As measured, unstrained MnPS3 (C2/m) has an ordered moment of 4.43 μB (for Mn, by neutron diffraction). According to GGA-PBE, MnPS3 [C2/m] (+2.4% biaxial strain in the (001) plane, other dimensions held) has a largest atomic spin magnetic moment of 4.128 μ_B. In the lab, Co3O4 (Fd-3m) shows an ordered moment of 3.26 μB (for Co²⁺ on the tetrahedral site, at 4.2 K, by neutron diffraction). At the GGA-PBEsol level, Co3O4 [Fd-3m] (-0.75% biaxial strain in the (111) plane) (remark: not the ground state) shows a largest atomic spin magnetic moment of 2.270 μ_B, a strain energy per atom of 1.248 meV atom⁻¹ and an average of the two in-plane principal stresses (tension taken as positive) of -2.712 GPa. According to HSE, Ca2HfVO6 [P4/mmm] (on the lattice of Ca2TiVO6) (remark: doubtful) has a largest atomic spin magnetic moment of 0.747 μ_B. According to SCAN, HfVO4 [Pmn21, No. 31] has a largest atomic spin magnetic moment of 1.047 μ_B. At the PBE+U level, Fe2SnBi3O8 [Ama2] shows a largest atomic spin magnetic moment of 4.300 μ_B. At the r²SCAN level, NaLa4MnO8 [Cmmm] shows a largest atomic spin magnetic moment of 3.590 μ_B. At the PBE+U level, Tl4CuCrF8 [P4/mmm, No. 123] shows a largest atomic spin magnetic moment of 3.310 μ_B. According to r²SCAN, H2PbRu2As2O10 [C2/m, No. 12] (remark: not the ground state) has a largest atomic spin magnetic moment of 0.824 μ_B.